DFT results

Formula	Symmetry	experimental value	Functional	Volume per atom [Å³/atom]
Ag1 Au8 Pd2	C2/m, #12	-	r²SCAN	17
Ir1 Pt1	R3̄m, #166	-	r²SCAN	15
S2 Sn1	Fd3̄m, #227	-	LAK	24
K2Cu2SiC3	I4mm	-	HSE06	27
N3 Ta2 Ti2	Fmmm, #69	-	r²SCAN	11
Ag3 Ni2 Y3	P6̄2m, #189	-	SevenNet-0 (machine-learned potential)	21
ordered Hg₀.₂Zn₀.₈S₀.₂Te₀.₈	I4̄, #82	-	GAM	30
In4GaAsSb4	Imm2	-	PET-MAD-S 1.6 (machine-learned potential)	32
F2 O3 Te2	P1̄, #2	-	SevenNet-0+D3(BJ) (machine-learned potential)	14
ordered Cs₀.₅Rb₀.₅NaSe₀.₇₅S₀.₂₅	I4mm, #107	-	MACE-MPA-0 (machine-learned potential)	32
Cu3 Ga8 Ge4	C2, #5	-	PET-OMat-S (machine-learned potential)	18
As2 La8 N1 P1 S3	C2/m, #12	-	GAM	29
ordered Cu₂HgGeTe₁.₅S₂.₅	Pm, #6	-	PET-OMAD-S+D3(BJ) (machine-learned potential)	22
ordered Hf₂.₅Zr₀.₅Fe₄In	C2/m, #12	-	HSE06	15
ordered Hf₀.₅Ti₀.₅Ir₂Ga	Cmmm, #65	-	r2SCAN+SOC	15
B1 V1	Pnma, #62	B1 V1 (Cmcm): volume 9.43 Å³/atom (diffraction)	PBEsol	9
In3Ga5As7Sb	Pm	-	MACE-MPA-0+D3(BJ) (machine-learned potential)	26
ordered ScIn₀.₅Ga₂Al₀.₅As₄	Pm, #6	-	PET-OMat-S (machine-learned potential)	26
Cl4 Sr1 Zn1	I4₁/a, #88	-	SevenNet-0 (machine-learned potential)	27
LaOs2GaCuC	P4mm	-	PET-MAD-S 1.6 (machine-learned potential)	16
Ag1 Pt4	I4/m, #87	-	r²SCAN	16
TaTiMoPt	I4/mmm	-	PET-OMAD-S (machine-learned potential)	16
TaMoS4	Pmma	-	optPBE-vdW	20
Ag7 Au2	P3̄1m, #162	-	PBEsol	17